Calculated properties

GaH4Th2 (I4/mcm) by DFT-PBEsol => DOS near E_F (about ±0.4 eV) 0.278 states/eV per atom
Al2CoCu(110) surface (P4/mmm), t_film = 10.2 Å by vdW-DF-cx => magnetic moment 0.10 μB/atom
Zn3Pb (Pm-3m) by DFT (r2SCAN) (remark: doubtful: it includes the strain energy of another functional's geometry) => mixing enthalpy (reference states: Pb and Zn, both in space group Fm-3m) 243.9 meV/atom
m-O2Zr(010) surface, t_film = 10.5 Å by DFT-PBE => surface energy 2.20 J m⁻² [experiment: O2Zr (monoclinic, P21/c): mean surface energy 3.4 J/m² (surface enthalpy, anhydrous surface, averaged over facets, calorimetry on nanoparticles)]
MoS2, two-dimensional crystal by DFT (r2SCAN) => formation energy per atom -0.98 eV atom⁻¹
cubic AlN (F-43m), Cd substitutional on Al (CdAl), 1 out of 27 by DFT (r2SCAN) => a 4.393 Å, avg. dopant–NN distance (4 neighbors) 2.153 Å, relative change in mean atomic volume 1.760 %
CoNbNiSi2(100) surface (I-4m2), t_film = 7.1 Å by DFT-PBEsol => electron work function 4.73 eV
W2MoSi4Ge2 (C2) by PET-MAD-S 1.6+D3(BJ) (machine-learned potential) => G_VRH 150.1 GPa, VRH Young's modulus 357.8 GPa, largest normal-mode wavenumber at the simulation cell's Brillouin-zone center 419.7 cm^-1, mixing energy relative to W2MoSi6 and W2MoGe6 in the C222 structure 30.12 meV/atom
W2C (Pbcn), (001) surface, 7.8 Å film by DFT-PBEsol => average nearest-neighbor distance 2.075 Å, distance between the top and bottom atomic planes of the slab 6.348 Å, shortest interatomic contact 2.057 Å
As4Ga3In2P (Cm), neutral As-on-In antisite (AsIn) (next to 1 As and 3 P), 30 atoms/cell by DFT-PBE => maximum site-projected spin moment 0.005 Bohr magnetons
CdMg2O6Zn3 (P31m) by WC => calculated band gap 1.11 eV
TiVSi4 (F222), (110) surface, 8.1 Å film by DFT-PBE => surface energy 2.32 J m⁻²
CHf (P63mc), B substitutional on C (BC) (5-fold site), 1 out of 16 by DFT-PBEsol => a 3.791 Å, length of lattice vector c 9.304 Å, avg. dopant–NN distance (5 neighbors) 2.278 Å, relative change in mean atomic volume 1.896 %
orthorhombic CaTiO3 (Pnma), (001) surface, 10.7 Å film by hybrid DFT (HSE06) => calculated band gap 4.31 eV [experiment: bulk CaTiO3 (Pnma): band gap 3.24 eV (powder, diffuse reflectance)]
PtS2 (P-3m1), two-dimensional crystal, 3-layer by DFT (LDA) => ionization potential 5.60 eV
ordered NiGe0.25Si0.75 (R3) by DFT-PBE => DOS near E_F (about ±0.4 eV) 0.416 states/eV per atom